Experiment gives AgTaO3 (R3c) at ambient pressure a volume of 12.10 Å³/atom (diffraction). Calculations on silver tantalate [C2/m] (pressurized to 3 GPa) with PBEsol yield a cell volume per atom of 12.6 Å³ per atom. With LDA, we obtain for AgZn2AlTe4 [I-42m] a cell volume per atom of 28.6 Å³ per atom. With B1WC, we obtain for Cs2NaSbO4 [I-4] a calculated min. direct gap of 4.349 eV. Calculations on SrH4O2Br2 [C2/m] with PBEsol yield a cell volume per atom of 20.8 Å³ per atom. Calculations on Mn2Fe3Ni2 [I4mm] (-3% biaxial strain in the (110) plane) with MEAM (force field) yield a cell volume per atom of 11.5 Å³ per atom. Experiment gives CuAlS2 (chalcopyrite, I-42d) a band gap of 3.49 eV. Calculations on CuAlS2 [P42/m] with HLE17 yield a calculated min. direct gap of 4.112 eV. With r2SCAN, we obtain for PdSnTeSe3 [P21] (+1% uniaxial strain along [010]) a cell parameter a of 6.564 Å, a lattice parameter b of 6.217 Å, a lattice constant c of 7.882 Å, a mass density of 6.089 g/cm^3, a mean nearest-neighbor separation of 2.551 Å and a distance from palladium to the closest atom in its first coordination shell of 2.460 Å. With PBEsol, we obtain for HfSnSi2O8 [I-4m2] a cell volume per atom of 10.7 Å³ per atom. With HSE06, we obtain for ScPd2Sb [Fm-3m] (remark: doubtful: the cell is unstable against strain in DFT) a second-order elastic constant C11 of 120.5 GPa, a second-order elastic constant C12 of 139.0 GPa and a second-order elastic constant C44 of 63.71 GPa. When LaTiO3 (Pm-3m) at ambient pressure is measured, the volume is 12.05 Å³/atom (diffraction). Calculations on cubic perovskite lanthanum titanium trioxide (pressurized to 16 GPa) with PBEsol yield a cell volume per atom of 11.1 Å³ per atom. Experiment gives C4S6 (P21/c) a volume of 19.62 Å³/atom (293 K, diffraction). Calculations on C4S6 [P21/c] with rVV10 yield a cell volume per atom of 19.1 Å³ per atom. Calculations on Ti4CrC2N3 [R3m] with PBEsol yield a mean density of states in a window of roughly ±0.2 eV centred on EF of 0.275 states/eV per atom, a degree of spin polarisation around EF of -9.67 % and a largest local magnetic moment (spin contribution) of 2.164 Bohr magnetons.